First-principles data

PBE predicts that La₂RuMnSi₂ in P-4m2 has a volume of 21 Å³/atom.
MEAM (force field) gives a (111) slab of γ′-Ni₃Al (film 8.1 angstroms in thickness) a surface energy of 1.7 J/m2.
PBE gives a (110) slab of Ta in Im-3m (film 21.1 angstroms in thickness) a mean distance to the nearest neighbour of 2.838 Å, a distance between the film's outermost nuclei of 18.58 Å and a shortest distance between two atoms of 2.791 Å.
PBEsol+D3(BJ) gives a V_Si⁰ center in orthorhombic SiSe₂ (in-plane strain: +1.5% biaxial, plane: (100), cell size: 36 atoms, μ_Se at the Se-rich limit) (remark: doubtful: it includes the strain energy of another functional's geometry) a defect formation energy of 2.5 eV.
PBE gives a (10-10) slab of SnSi₅C₆ in P31m (film 4.8 angstroms in thickness) an electron affinity of 5.1 eV.
PBE+D3(BJ) predicts that a Cl_Se center (site 1 of 3) in nevskite (BiSe) (1 of 18 replaced) has a substitution energy of -0.1 eV.
PET-MAD-S 1.6 (machine-learned potential) predicts that a (100) slab of SrPd₂As₂ in I4/mmm (film 4.4 angstroms in thickness) has a surface energy of 0.8 J/m2.
PBE gives a (100) slab of MgMnGe in P4/nmm (film 9.7 angstroms in thickness) a density of states within about 0.2 eV of the Fermi level of 0.763 states/eV per atom, a spin polarisation near the Fermi level of -14.99 % and a largest spin moment on one atom of 2.906 μB.
PBEsol gives In3GaAlP5 in R3m a mean electron mass of 0.10 m_e.
r²SCAN predicts that a (110) slab of Ge₂N₂O in Cmc2₁ (film 9.8 angstroms in thickness) has an electron affinity of 4.3 eV.
LDA gives a (100) thin film of FeCoNi (film thickness ca. 12 Å, {0001} surface in the underlying hexagonal setting, Pt substitution at the outermost Co positions) a mean distance to the nearest neighbour of 2.400 Å, a height between the outermost atoms of 10.28 Å and a distance from a replaced site to the nearest atom of the rest of the film of 2.421 Å.
Experiment gives MoSSe (Janus 1H monolayer, P3m1) an optical gap of 1.75 eV (monolayer, 77 K, photoluminescence). PBE0@PBE gives a two-dimensional structure of MoSSe in P-3m1 (5-layer) a calculated band gap of 1.3 eV.
r²SCAN gives ordered Ta₀.₆Nb₀.₄C in C2/m a density of states within about 0.4 eV of the Fermi level of 0.325 states/eV per atom.
SevenNet-0+D3(BJ) (machine-learned potential) predicts that an Al_P⁰ center (site 6 of 10) in Al₂In₂GaP₅ in Pm (40-atom simulation cell, with respect to the elemental phases) has a defect formation energy of 2.5 eV.
LDA+U gives the (010) surface of Li2MnO2F in Cc (8.7 Å film) (remark: doubtful: it includes the strain energy of another functional's geometry) a surface energy of 1.7 J/m2.
PBEsol gives a (11-20) slab of In₃NP₂ in P3m1 (film 5.9 angstroms in thickness) an electron affinity of 4.5 eV.